{"formula": "Heusler Ni2HfAl", "case": "geometry: r2SCAN", "xc": "RPA", "cohesive energy [eV per atom]": 5.11}
{"formula": "silver orthoperiodate (Ag5IO6)", "sg": "R-3c, no. 167", "xc": "revTPSS", "formation energy [eV per atom]": -0.1}
{"formula": "α-tin monoxide", "sg": "P4/nmm, no. 129", "experimental value": "a = 3.804, c = 4.826 Å (tetragonal PbO (B10) type)", "xc": "rVV10", "lattice constant a [Å]": 3.890, "lattice constant c [Å]": 4.948}
{"formula": "monoclinic tungsten dioxide", "experimental value": "volume = 11.09 Å³/atom (diffraction)", "xc": "B3LYP", "volume [Å³ per atom]": 11}
{"formula": "hcp titanium", "experimental value": "C33 = 180.7 GPa (α, hexagonal close-packed, single crystal, 298 K, adiabatic), C44 = 46.5 GPa (single crystal), C66 = 35.2 GPa (hexagonal, single crystal, 298 K)", "xc": "rev-vdW-DF2", "elastic constant C33 [GPa]": 193, "elastic constant C44 [GPa]": 41.4, "elastic constant C66 [GPa]": 48.3}
{"formula": "post-perovskite calcium iridate", "experimental value": "volume = 11.34 Å³/atom (298 K, diffraction)", "xc": "vdW-DF-cx", "volume [Å³ per atom]": 11}
{"formula": "ZrSiO4", "sg": "I41/amd", "experimental value": "static permittivity = 12 (zircon, ceramic, approximate value)", "xc": "HSEsol", "static dielectric constant": 12}
{"formula": "Cs1 Sb1 Se2", "sg": "P21/c, no. 14", "experimental value": "volume = 35.65 Å³/atom (diffraction)", "xc": "r2SCANh", "volume [Å³ per atom]": 37}
{"formula": "In1 Rb1 S2", "sg": "C2/c, no. 15", "case": "geometry: r2SCAN-rVV10", "xc": "B3LYP", "calculated least direct gap [eV]": 3.55}
{"formula": "L10 platinum manganese", "experimental value": "volume = 14.66 Å³/atom (diffraction)", "xc": "MACE-MPA-0 (a learned potential that was trained on PBE), at its own relaxed structure and not DFT's", "volume [Å³ per atom]": 15}
{"formula": "Ba3 Cl1 In1 S4", "sg": "I4/mcm, no. 140", "case": "geometry: r2SCAN-rVV10", "xc": "GLLB-SC", "calculated least direct gap [eV]": 5.12}
{"formula": "Ce1 Rh3", "sg": "Pm-3m, no. 221", "xc": "B3LYP", "magnetic moment [μB per atom]": 0.0}
{"formula": "H4B2O4", "sg": "P21/c", "xc": "HSEsol", "calculated least direct gap [eV]": 6.19}
{"formula": "manganese aluminate spinel", "sg": "Fd-3m, no. 227", "xc": "r2SCAN+U", "volume [Å³ per atom]": 10}
{"formula": "In1 K1 S2", "sg": "C2/c, no. 15", "experimental value": "volume = 27.91 Å³/atom (diffraction)", "xc": "PBEsol", "volume [Å³ per atom]": 28}
{"formula": "scandium fluoride (ScF3)", "sg": "Pm-3m, no. 221", "experimental value": "volume = 16.15 Å³/atom (300 K, diffraction)", "xc": "HSE06+D3", "volume [Å³ per atom]": 16}
{"formula": "iron(II) iodide (FeI2)", "sg": "P-3m1, no. 164", "case": "at the r2SCAN+U+rVV10 geometry", "xc": "r2SCAN0", "calculated least direct gap [eV]": 4.16}
{"formula": "C6 Cr23", "sg": "Fm-3m, no. 225", "xc": "revTPSS", "magnetic moment [μB per atom]": 0.0}
{"formula": "LiGaO2", "sg": "Pna21", "experimental value": "band gap = 5.6 eV (orthorhombic)", "xc": "B3LYP", "calculated band gap [eV]": 5.3}
{"formula": "Eu1 Ga2 Se4", "sg": "Fddd, no. 70", "experimental value": "a = 12.736, b = 21.336, c = 21.579 Å (diffraction, on the paper's own axes)", "xc": "vdW-DF3-opt2", "lattice constant a [Å]": 12.824, "lattice constant b [Å]": 21.153, "lattice constant c [Å]": 21.315}
{"formula": "orthorhombic α-copper(I) thiocyanate", "experimental value": "volume = 16.53 Å³/atom (diffraction)", "xc": "r2SCAN", "volume [Å³ per atom]": 16}
{"formula": "TlAsSe2", "sg": "P21/c", "case": "on the r2SCAN+rVV10 structure", "xc": "r2SCAN with spin-orbit coupling", "calculated least direct gap [eV]": 1.13}
{"formula": "C15 ScAl2", "sg": "Fd-3m", "xc": "PET-OMATPES (a learned potential that was trained on r2SCAN), at its own relaxed structure and not DFT's", "volume [Å³ per atom]": 18}
{"formula": "PbB4O7", "sg": "Pmn21", "experimental value": "a = 10.86, b = 4.463, c = 4.251 Å (293 K, diffraction, on the paper's own axes)", "xc": "PBE0", "lattice constant a [Å]": 10.861, "lattice constant b [Å]": 4.455, "lattice constant c [Å]": 4.244}
{"formula": "T′-Nd2CuO4", "sg": "I4/mmm", "xc": "PBE", "formation energy [eV per atom]": -2.6}
{"formula": "ZnCo2O4", "sg": "Fd-3m", "experimental value": "a = 8.047 Å (spinel)", "xc": "r2SCAN+rVV10", "lattice constant a [Å]": 8.039}
{"formula": "wurtzite zinc sulfide", "sg": "P63mc, no. 186", "experimental value": "C33 = 140 GPa (single crystal, ultrasonic), C44 = 28.6 GPa, C66 = 32.4 GPa", "xc": "optB88-vdW", "elastic constant C33 [GPa]": 139, "elastic constant C44 [GPa]": 26.7, "elastic constant C66 [GPa]": 31.1}
{"formula": "barium zinc oxysulfide (BaZnOS)", "sg": "Cmcm, no. 63", "experimental value": "volume = 19.47 Å³/atom (240 K, diffraction)", "xc": "HSEsol", "volume [Å³ per atom]": 19}
{"formula": "Li2MoO4", "sg": "R-3", "experimental value": "formation enthalpy = -363.36 kcal/mol (298 K)", "xc": "PBE0", "formation energy [eV per atom]": -2.2}
{"formula": "L21 Pd2ZrSn", "xc": "vdW-DF-cx", "volume [Å³ per atom]": 18}
{"formula": "K2Mn(SO4)2·2H2O", "sg": "P-1, no. 2", "experimental value": "volume = 11.94 Å³/atom (diffraction)", "xc": "vdW-DF-cx", "volume [Å³ per atom]": 12}
{"formula": "nickel orthovanadate (Ni3V2O8)", "sg": "Cmce, no. 64", "xc": "HSEsol", "isotropic shear modulus [GPa]": 75.2, "isotropic Young's modulus [GPa]": 194, "isotropic Poisson's ratio": 0.288, "elastic constant C11 [GPa]": 243, "elastic constant C12 [GPa]": 103, "elastic constant C13 [GPa]": 97.6}